Calculated properties

GaAlN2 (space group Pna21) was studied in HSE06, where its volume equals 11 Å³/atom. Within HSE06, Cu4MgCaSi2Se6Te2 (space group Cm, #8) is found to have a volume of 24 Å³/atom. Sc4AsTe3 (space group I4/mmm) was studied in r²SCAN, where its volume equals 24 Å³/atom. Sn2Pb3Se4Te (space group R3m, #160) was studied in PBEsol, where its volume equals 28 Å³/atom. Within PET-OMat-S (machine-learned potential), Rh2CuAl3 intermetallic (space group P4/mmm, #123) is found to have a volume of 13 Å³/atom. Sc4PtCu2Ga intermetallic (space group R-3m, #166) was studied in PET-OMAD-S (machine-learned potential), where its volume equals 17 Å³/atom. Within MACE-MPA-0 (machine-learned potential), bcc wolfram is found to have a volume of 16 Å³/atom. Experimentally, W (Im-3m) has a volume of 15.85 Å³/atom (298 K, diffraction). Within PBEsol, alpha-quartz germanium oxide is found to have a volume of 14 Å³/atom. In experiments on it, the volume is 13.54 Å³/atom (298 K, diffraction). Ag4CdHgBr8 (space group Amm2) was studied in PBEsol, where its volume equals 31 Å³/atom. Within r²SCAN, VNi8 intermetallic (space group I4/mmm, #139) is found to have a volume of 11 Å³/atom. Within SevenNet-l3i5+D3(BJ) (machine-learned potential), K3NaNb4O12 (potassium sodium niobium oxide) (space group Im-3m, #229) is found to have a volume of 13 Å³/atom. Ag2SiO3 (silver metasilicate) (space group Pmmn, #59) was studied in PBEsol, where its volume equals 13 Å³/atom. Experimentally, Ag2SiO3 (P212121) has a volume of 13.35 Å³/atom (diffraction).